First-principles data

Crystal & Space group & System & Functional & Remark & Result & measured \\
\hline
Ag2GeTeSe2 & Cmc21 & - & HSE06+D3 & - & formation energy -0.2 eV/atom & - \\
tetragonal SmMn$_{4}$Al$_{8}$ & I4/mmm & - & DFT (r2SCAN) & - & formation energy -0.4 eV/atom & - \\
Co5SiB2 & I4/mcm & - & DFT-PBEsol & - & bulk modulus 220 GPa & - \\
tetragonal ZrGa$_{3}$ & I4/mmm & - & DFT (r2SCAN) & - & shear modulus 83 GPa; Young's modulus 198 GPa & - \\
orthorhombic GeSe (germanium selenide) & Cmcm & - & Boltzmann equation in r2SCAN+D4 & without scattering by electrons & mean lattice thermal conductivity in r2SCAN with dispersion forces at 300 K 5.5 W/(m K); lattice thermal conductivity in its worst direction at 300 K by the Boltzmann equation in r2SCAN 0.79 W/(m K); ratio of the best direction's lattice thermal conductivity to the worst's at 300 K by the Boltzmann equation in r2SCAN 11.56 & GeSe (Pnma): thermal conductivity = 2.2 W/(m K) (polycrystal, 300 K) \\
orthorhombic Bi$_{2}$GeO$_{5}$ & Cmc2$_{1}$ & - & r2SCAN+rVV10, harmonic & - & lowest optical phonon at Γ (negative if imaginary) by r2SCAN 59 cm⁻¹; highest phonon at Γ without the LO shift by r2SCAN 850 cm⁻¹; lowest phonon among the waves that double the cell (negative if imaginary) by r2SCAN 29 cm⁻¹; most imaginary phonon (negative, or 0 if there is none) by r2SCAN 0 cm⁻¹; top of the phonon spectrum by r2SCAN 859 cm⁻¹; mean phonon frequency by r2SCAN 317 cm⁻¹ & - \\
tetragonal Sc$_{5}$Pt$_{2}$Sb & I4/mcm & - & r2SCAN, for the best-conducting or the mean polarisation & above a zero of ε1 at 2.37 eV that is too damped to count & energy of the lowest plasmon for the best-conducting or the mean polarisation 14.01 eV & - \\
tetragonal ZnIn$_{2}$SnP$_{4}$ & I$\bar{4}$2m & temperature: 300, mass of: P, mass: 75.0 & Boltzmann equation in r2SCAN, with P's mass set to 75 & - & mean lattice thermal conductivity at 300 K by the Boltzmann equation in r2SCAN, with one element's mass changed 21.07 W/(m K); lattice thermal conductivity in its best direction at 300 K by the Boltzmann equation in r2SCAN, with one element's mass changed 21.21 W/(m K); lattice thermal conductivity in its worst direction at 300 K by the Boltzmann equation in r2SCAN, with one element's mass changed 20.99 W/(m K); ratio of the best direction's lattice thermal conductivity to the worst's at 300 K by the Boltzmann equation in r2SCAN, with one element's mass changed 1.01; mean lattice thermal conductivity with one isotope of each element at 300 K by the Boltzmann equation in r2SCAN, with one element's mass changed 21.32 W/(m K); mean width of the phonons, as a share of their frequency, at 300 K by the Boltzmann equation in r2SCAN, with one element's mass changed 0.87 % & - \\
orthorhombic Mg$_{2}$HgSeS$_{2}$ & Cmc2$_{1}$ & temperature: 300, mass of: Hg, mass: 112.4 & Boltzmann equation in r2SCAN+rVV10, with Hg's mass set to 112.4 & - & share of the lattice thermal conductivity that is tunnelling between modes at 300 K by the Boltzmann equation in r2SCAN, with one element's mass changed 7.64 %; share of the heat-carrying phonons' scattering that is by four-phonon collisions at 300 K by the Boltzmann equation in r2SCAN, with one element's mass changed 23.6 %; free path beyond which half of the heat is carried at 300 K by the Boltzmann equation in r2SCAN, with one element's mass changed 21.8 nm; lattice thermal conductivity along a at 300 K by the Boltzmann equation in r2SCAN, with one element's mass changed 1.65 W/(m K); lattice thermal conductivity along b at 300 K by the Boltzmann equation in r2SCAN, with one element's mass changed 2.07 W/(m K); lattice thermal conductivity along c at 300 K by the Boltzmann equation in r2SCAN, with one element's mass changed 2.77 W/(m K) & - \\
(0001) trigonal RbSc(SO$_{4}$)$_{2}$ surface & P$\bar{3}$m1 & - & r2SCAN+rVV10 & - & surface energy 0.3 J/m2 & - \\
monoclinic KNaMnO$_{2}$ & C2/m & - & r2SCAN+U & - & shear modulus 22 GPa; Young's modulus 55 GPa & - \\
tetragonal TiGaAl$_{2}$ & I4/mmm & - & DFT (r2SCAN) & - & density 4.56 g/cm³; energy above competing phases -2 meV/atom; cohesive energy 4.12 eV/atom; states at Fermi level 0.36 per eV per atom & - \\